DFT results

At the r2SCAN meta-GGA level, orthorhombic MgTe2 (Pnnm) shows a length of lattice vector a of 5.807 angstrom, a lattice parameter b of 7.107 angstrom, a unit cell dimension c of 4.440 angstrom, a theoretical density of 5.066 g/cc and a mean NN distance of 2.825 angstrom. Measurements on Ag3PS4 (Pmn21) find a = 7.638, b = 6.853, c = 6.498 Å (single crystal, 296 K, single-crystal XRD, on the paper's own axes). According to HSE06 hybrid DFT, orthorhombic Ag3PS4 (Pmn21) has a length of lattice vector a of 7.753 angstrom, a lattice parameter b of 6.882 angstrom, a unit cell dimension c of 6.595 angstrom, a theoretical density of 4.557 g/cc, a mean NN distance of 2.239 angstrom and a shortest P nearest-neighbour distance of 2.045 angstrom.